Simulation summary

According to r2SCAN, Sc4Se3S (R-3m) has a net magnetic moment of 0.00 μB/atom.
At the r2SCAN, from the optical spectrum level, Sr3Au2O4Cl2 (I4/mmm) shows a plasma energy of the free electrons of 3.74 eV.
At the an optimally tuned hybrid (PBE-based, with a spin-orbit correction) level, cubic strontium hydride (#225) shows a calculated excess of the least direct gap over the band gap, by the optimally tuned hybrid of 2.42 eV.
At the r2SCAN+rVV10 level, orthorhombic LaAsS (#62) shows a calculated band gap of 0.00 eV.
According to r2SCAN+rVV10, Ti6C3O4 (R-3m) has a density of 4.79 g/cm³, an energy above competing phases of 106 meV/atom, a cohesive energy of 7.02 eV/atom and a states at Fermi level of 0.42 per eV per atom.
According to r2SCAN+rVV10, CsNbBr6 (F-43m) has a formation energy of -1.30 eV/atom.
At the vdW-DF-cx level, monoclinic NaNO (#12) shows a formation energy of -0.81 eV/atom.
At the HSE06, intrinsic part, bands filled at 300 K level, trigonal LiMgPt3Zn (#156) shows a spin Hall conductivity in HSE06 of 183 ħ/e S/cm and a spin Hall conductivity in HSE06 with the spin along its own flow of 42 ħ/e S/cm.
At the a constant relaxation time in PBEsol level, rhombohedral K3Au3P2 (#166) (temperature: 600, doping: 19) shows a Seebeck coefficient with 10¹⁹ electrons per cm³ at 600 K from the bands alone of -423 μV/K and a Seebeck coefficient with 10¹⁹ holes per cm³ at 600 K from the bands alone of 516 μV/K.
According to r2SCAN, tetragonal thallium perrhenate (#81) has an electronic permittivity of 3.39, a lowest optical vibration at Γ of 25 cm⁻¹ and a highest vibration at Γ, with the longitudinal shift of 988 cm⁻¹.
Measurements on Ba2ZnS3 (Pnma) find a density of 4.52 g/cm³ (orthorhombic, calculated from lattice parameters). At the r2SCAN level, Ba2ZnS3 (Pnma) shows a density of 4.49 g/cm³, an energy above competing phases of -16 meV/atom and a cohesive energy of 4.36 eV/atom.
At the r2SCAN+rVV10 level, monoclinic Li2AgBiBr6 (#5) (remark: without LO-TO splitting) shows a highest zone-center phonon frequency of 245 cm-1.
At the r2SCAN level, monoclinic Cs2PoSeS (#9) shows a static dielectric constant of 12.4.
According to Boltzmann equation in PET-MAD, on a structure that the potential relaxed and DFT didn't, orthorhombic perovskite sodium antimonate (temperature: 300) has a share of the lattice thermal conductivity that is tunnelling between modes at 300 K by the Boltzmann equation in a learned potential of 7 %, a share of the heat-carrying phonons' scattering that is by four-phonon collisions at 300 K by the Boltzmann equation in a learned potential of 12 % and a free path beyond which half of the heat is carried at 300 K by the Boltzmann equation in a learned potential of 25.2 nm.
According to r2SCAN, trigonal Li3Pd2Cu (#164) has a formation energy of -0.24 eV/atom.
In experiments on NdTaO4 (C2/c), the volume is 13.12 Å³/atom (diffraction). According to r2SCAN, NdTaO4 (P21) has a volume of 13.3 Å³/atom.
Experiment gives SnS2 (P-3m1) a thermal conductivity of 3.45 W/(m K) (nanostructure, 16 nm, in the basal plane, 295 K, microfabricated thermoelectric measurement platform). According to Boltzmann equation in r2SCAN+rVV10, 2H-tin disulfide has a mean lattice thermal conductivity at 300 K by the Boltzmann equation in r2SCAN of 11.57 W/(m K), a lattice thermal conductivity in its worst direction at 300 K by the Boltzmann equation in r2SCAN of 2.34 W/(m K), a share of the lattice thermal conductivity that is tunnelling between modes at 300 K by the Boltzmann equation in r2SCAN of 1 %, a mean width of the phonons, as a share of their frequency, in r2SCAN with dispersion forces at 300 K of 1.9 % and a ratio of the lattice thermal conductivity in r2SCAN with dispersion forces at 300 K in the best direction to that in the worst of 6.9.
At the PBEsol level, rhombohedral Li2Mg2In (#160) (wavelength: 300, thickness: 10) shows a yellowness b* of -2, a chroma C* of 3, a share of sunlight that a flat surface absorbs of 28 %, a transmittance of daylight through a film 10 nm thick of 15 %, a width of the hyperbolic range of photon energy of 0.00 eV and a contrast of the reflectance between polarisations at 300 nm of 3 points.
At the r2SCAN level, Heusler LiNi2Sn shows a density of 7.69 g/cm³, an energy above competing phases of 20 meV/atom, a cohesive energy of 3.76 eV/atom and a states at Fermi level of 0.57 per eV per atom.
According to HSE06+D3, rhombohedral TlInI2 (#166) has a volume of 40.5 Å³/atom.
According to r2SCAN, tetragonal BaTiCuAs2 (#119) has a net magnetic moment of 0.16 μB/atom.
According to PBEsol, trigonal SrAl2SiP (#156) has a phonon-limited resistivity at 300 K along the best direction of 23.04 μΩ cm, a ratio of the highest to the lowest resistivity by direction of 4.08, a phonon-limited resistivity at 77 K by Ziman's formula of 4.87 μΩ cm, a rise of the phonon-limited resistivity with temperature at 300 K of 0.37 % per K, a Drude lifetime of the electrons at 300 K of 7.3 fs and a plasma energy in PBEsol of 4.67 eV.
According to r2SCAN, NaSrP (P4/nmm) has a volume of 25.6 Å³/atom.
According to r2SCAN, RbPt4Si4 (I4/m) has a width of the hyperbolic range of photon energy of 0.00 eV, a chroma C* of 6, a lightness L* of 69, a redness a* of 1, a yellowness b* of -6 and a least plasma energy over polarisations of 2.98 eV.
At the Boltzmann equation in PET-OMAD, on a structure that the potential relaxed and DFT didn't level, monoclinic Cs3CuTiTe4 (#13) (temperature: 200) shows a share of the lattice thermal conductivity that is tunnelling between modes at 200 K by the Boltzmann equation in a learned potential of 31 %, a share of the heat-carrying phonons' scattering that is by four-phonon collisions at 200 K by the Boltzmann equation in a learned potential of 17 % and a free path beyond which half of the heat is carried at 200 K by the Boltzmann equation in a learned potential of 4.6 nm.
According to G0W0 from r2SCAN, rhombohedral Na4SrSb2 (#166) (start: r²SCAN) has a least direct gap by G0W0 from r2SCAN of 1.79 eV and an excess of the least direct gap over the band gap by G0W0 from r2SCAN of 0.02 eV.
According to anisotropic Eliashberg theory in PBEsol, tetragonal LuAu2 (#139) has a superconducting temperature by anisotropic Eliashberg theory of 0.0 K.
As measured, NbSiAs (P4/nmm) has a resistivity of 410 μΩ cm (300 K). According to PBEsol, tetragonal NbSiAs (#129) has a phonon-limited resistivity at 300 K of 38.6 μΩ cm.
At the r2SCAN level, TaH3As2O9 (C2) shows a density of 4.62 g/cm³, an energy above competing phases of 33 meV/atom and a cohesive energy of 4.69 eV/atom.
In experiments on LaSi (Pnma), the volume is 25.16 Å³/atom (diffraction). According to PBEsol, orthorhombic lanthanum monosilicide (#63) has a volume of 24.7 Å³/atom.
At the G0W0 from r2SCAN (with r2SCAN's spin-orbit coupling added) level, monoclinic SnBrF (#4) shows a calculated least direct gap by G0W0 with spin-orbit coupling of 4.53 eV and a calculated excess of the least direct gap over the band gap by G0W0 with spin-orbit coupling of 0.44 eV.
According to r2SCAN, rhombohedral NaZnNb3O9 (#148) has a density of 5.07 g/cm³, an energy above competing phases of 62 meV/atom and a cohesive energy of 6.01 eV/atom.